HSE06 run on rhombohedral ordered Cd0.8Mg0.2Se in R-3m finished: volume per atom = 22 A^3/atom
HSE06 run on trigonal Ge1 Mo1 Si1 in P3212 finished: lattice parameter along the a axis = 4.674 Å, unit-cell parameter c = 6.653 Å, crystal density = 7.785 g/cm³, mean distance to the closest neighbouring atom = 2.590 Å, distance from silicon to the closest atom in its first coordination shell = 2.590 Å, maximum first-shell Si–neighbour separation r_max = 2.710 Å
r2SCAN run on trigonal Cu3 In3 S5 Se1 in P31m finished: bulk elastic modulus = 67 GPa
r2SCAN run on TaRhAl in Imma (remark: without LO-TO splitting) finished: top zone-centre optical mode = 521 1/cm
HSE06+D3 run on monoclinic S4 Te1 Zr1 in P2/m finished: volume per atom = 24 A^3/atom
MS-B86bl run on Mg6Ti2NbPb3 in C2/m finished: theoretical band gap = 0.0 eV
SevenNet-0 (machine-learned potential) run on cubic Al8 Ni3 Pt1 in Pm-3m finished: GH = 31.39 GPa, Hill Young's modulus EH = 86.35 GPa, frequency of the highest optical mode at Γ in the computed cell = 342.9 1/cm, energy of mixing ΔE_mix (reference states: PtAl2 and NiAl2, both in space group Fm-3m) = 19.79 meV atom⁻¹, Poisson's ratio (Voigt–Reuss–Hill average) = 0.375, longitudinal sound speed in the polycrystalline material = 5.492 km/s
PBEsol+D3(BJ) run on zinc blende CdSe in F-43m, -1.2% biaxial strain in the (110) plane finished: volume per atom = 27 A^3/atom; vs measured: unstrained CdSe (P63mc): volume = 28.05 Å³/atom (diffraction)
PET-OMat-S (machine-learned potential) run on Cu5S2SeTe2 in R3m (remark: without LO-TO splitting) finished: top zone-centre optical mode = 325 1/cm
r2SCAN run on rhombohedral In1 N5 Sc2 Y2 in R3m finished: electron effective mass = 0.38 m₀
LDA run on orthorhombic ordered In0.25Al0.75N in Amm2 finished: theoretical Eg^dir = 2.158 eV
PBEsol run on triclinic Au2 Cu1 Ga3 Sn3 Zr3 in P-1 finished: volume per atom = 18 A^3/atom
HSE06 run on monoclinic Li1 Na1 Pb1 Se4 Zn1 in Pc finished: volume per atom = 28 A^3/atom
r2SCAN run on K6OSI2 in Fm-3m finished: formation energy = -1.4 eV/atom
MACE-MPA-0 (machine-learned potential) run on orthorhombic Pd1 Pt1 Rh1 Zr1 in Pmmm finished: GH = 105.3 GPa, Hill Young's modulus EH = 271.0 GPa, Poisson's ratio (Voigt–Reuss–Hill average) = 0.286, longitudinal sound speed in the polycrystalline material = 5.274 km/s, aggregate shear-wave velocity VS = 2.885 km/s, Debye characteristic temperature from elastic data = 378.1 K
r2SCAN+D4 run on Cu2CdO4 in I41/amd finished: volume per atom = 12 A^3/atom
LDA+SOC run on Co2B in I4/mcm finished: net magnetic moment μ = 0.6 μB per atom; vs measured: net moment = 0.54 μB/atom (at a low temperature, by magnetometry, on a single crystal)
r2SCAN run on orthorhombic Cu2 Sn1 Te3 in Imm2 finished: volume per atom = 29 A^3/atom
HSE06 run on monoclinic Ga2S3 in Cc, -1% uniaxial strain along [010] finished: lattice parameter along the a axis = 11.37 Å, b = 6.433 Å, unit-cell parameter c = 7.085 Å, crystal density = 3.529 g/cm³, mean distance to the closest neighbouring atom = 2.248 Å, distance from gallium to the closest atom in its first coordination shell = 2.202 Å; vs measured: Ga2S3 (Cc): a = 11.121, b = 6.409, c = 7.012 Å (powder, synchrotron X-ray diffraction, on the paper's own axes); unstrained Ga2S3 (monoclinic, wurtzite superstructure, Cc): density = 3.77 g/cm³
r2SCAN run on rhombohedral F2 Fr1 K1 in R-3m, -2.4% biaxial strain in the (0001) plane finished: volume per atom = 23 A^3/atom
HISS run on HfNi2Si2 in I4/mmm, on the lattice of TiNi2Si2 finished: min. optical phonon freq. at Γ (imag. as negative) = 161.2 1/cm
PET-OMat-S (machine-learned potential) run on monoclinic Bi1 Mg2 P3 Si2 in C2 finished: formation energy = -0.2 eV/atom
r2SCAN run on TaMoIr2 in Cmmm finished: N(E) within ~0.2 eV of EF = 0.701 states/eV per atom, mean Fermi speed = 5.549 10⁵ m/s, ħω_p (directional average) = 7.069 eV, direction-averaged ρλ = 7.001 10⁻¹⁶ Ω m²
r2SCAN run on TiHg in Pmma finished: crystal density = 11.08 g/cm³, mean distance to the closest neighbouring atom = 2.917 Å, lattice parameter along the a axis = 4.735 Å, b = 3.090 Å, unit-cell parameter c = 5.090 Å, mean bond length between the Hg site and its 12 nearest neighbours = 2.982 Å
HSE06 run on Ag2CuSiTe4 in I-42m, +3% uniaxial strain along [001], other dimensions held finished: theoretical band gap = 0.0 eV
HSE06 run on monoclinic La1 Se4 Y1 in C2/m (remark: doubtful) finished: harmonic mean of the directional hole effective masses = 0.940 m₀
mBEEF run on hexagonal Ga2 Pd1 Pt1 Zr2 in P-6m2 finished: formation energy = -1.0 eV/atom
r2SCAN run on tetragonal Hf1 Ru2 Si1 in P4/mmm finished: GH = 125.5 GPa, Hill Young's modulus EH = 321.6 GPa, frequency of the highest optical mode at Γ in the computed cell = 281.0 1/cm, Poisson's ratio (Voigt–Reuss–Hill average) = 0.281, longitudinal sound speed in the polycrystalline material = 5.933 km/s, aggregate shear-wave velocity VS = 3.275 km/s
PBEsol run on orthorhombic ordered In0.8Ga0.2As in Imm2, -3% uniaxial strain along [100] (remark: without LO-TO splitting) finished: top zone-centre optical mode = 247 1/cm; vs measured: unstrained In0.8Ga0.2As (alloy, F-43m): highest zone-centre phonon = 250 cm⁻¹ (far-infrared reflectivity)
r2SCAN run on trigonal C3 Mo1 Si1 Ti1 in P3m1 finished: volume per atom = 12 A^3/atom
DD-r2SCANH run on rhombohedral K1 O2 Rh1 in R3m finished: theoretical Eg^dir = 3.605 eV
HSE06 run on half-Heusler TiIrSb, at 2 GPa finished: min. optical phonon freq. at Γ (imag. as negative) = 203.4 1/cm